## monoclinic GaAl₂N₂P [#8]
DFT-r2SCAN results
V/N: 13.6 Å³ per atom

## orthorhombic FeCo₅Ni₁₂ [#65]
MEAM (force field) results
V/N: 11.0 Å³ per atom

## ZrTi3Se12 [Cm]
r2SCAN+D3(BJ) results
V/N: 22.2 Å³ per atom

## TaV4Mo5 [P4/mmm]
DFT-r2SCAN results
V/N: 14.8 Å³ per atom

## PdPtBi2 [P-3m1]
DFT-r2SCAN results
V/N: 22.9 Å³ per atom

## monoclinic MnSn₄Te₂Se₃ [#8]
MACE-MPA-0 (machine-learned potential) results
V/N: 28.8 Å³ per atom

## monoclinic YbLu₃O₄Cl₄ [#6]
r2SCAN+D3(BJ) results
V/N: 18.2 Å³ per atom

## monoclinic Al₃BNAs₂P [#8]
DFT-r2SCAN results
V/N: 16.6 Å³ per atom

## Zr2Ge [I4/mcm]
DFT-PBEsol results
V/N: 19.5 Å³ per atom

## orthorhombic MoWCo₄Ni₂ [#65]
DFT-HSE06 results
V/N: 11.2 Å³ per atom

## rhombohedral Sn₂Se₃ [#166]
PBEsol+D3(BJ) results
V/N: 24.0 Å³ per atom

## VNi4Si3 [P4/mmm]
PET-OMat-S (machine-learned potential) results
V/N: 11.4 Å³ per atom

## monoclinic In₅GaP₆ [#6]
DFT-r2SCAN results
V/N: 24.8 Å³ per atom

## monoclinic MnFeCo₄Ni₈ [#8]
DFT-r2SCAN results
V/N: 10.9 Å³ per atom

## tetragonal CsO₄Br [#141]
DFT-PBEsol results
V/N: 20.1 Å³ per atom
measured: volume 20.42 Å³/atom (diffraction)

## rhombohedral MgSnGe₂O₆ [#146]
DFT (LDA) results
V/N: 12.7 Å³ per atom

## monoclinic Zn₂HgBiI₃ [#6]
DFT-r2SCAN results
V/N: 38.3 Å³ per atom

## monoclinic Tl₃Al₂GaSe₄Te₂ [#8]
r2SCAN+D3(BJ) results
V/N: 29.9 Å³ per atom

## rhombohedral MgZnSeTe [#160]
DFT-HSE06 results
V/N: 27.8 Å³ per atom

## Co2AgAl3 [P4/mmm]
MACE-MPA-0 (machine-learned potential) results
V/N: 13.0 Å³ per atom

## monoclinic ordered GeS₀.₅Te₀.₅ [#11]
DFT-PBEsol results
V/N: 22.7 Å³ per atom

## monoclinic La₄Pd₂Ag₅ [#10]
MACE-MPA-0 (machine-learned potential) results
V/N: 25.4 Å³ per atom

## orthorhombic VOCl [#59]
r2SCAN+D3(BJ) results
V/N: 16.3 Å³ per atom
measured: volume 16.44 Å³/atom (diffraction)

## perovskite YGaO₃
PET-OMAD-S (machine-learned potential) results
V/N: 10.9 Å³ per atom

## monoclinic Al₄GaP₂As₃ [#8]
PET-OMAD-S+D3(BJ) (machine-learned potential) results
V/N: 21.2 Å³ per atom

## Cu3ScAl2SiSe8 [P-4]
DFT-PBEsol results
V/N: 22.5 Å³ per atom

## rhombohedral Au₃Sn₃Bi [#148]
SevenNet-l3i5 (machine-learned potential) results
remark: doubtful: it relaxed to a cell whose proportions differ from the given one's by over 8%
V/N: 27.5 Å³ per atom

## monoclinic Cs₂Ga₂As₂O [#12]
DFT-PBEsol results
V/N: 25.8 Å³ per atom

## tetragonal WCr₄ [#87]
DFT-r2SCAN results
V/N: 12.3 Å³ per atom

## CoNi3Mn4 [Im-3m]
MEAM (force field) results
V/N: 11.6 Å³ per atom

## orthorhombic Cs₂Te₃ [#71]
DFT-r2SCAN results
V/N: 44.4 Å³ per atom

## triclinic InSe₃ [#1]
r2SCAN+D3(BJ)-ATM results
V/N: 29.3 Å³ per atom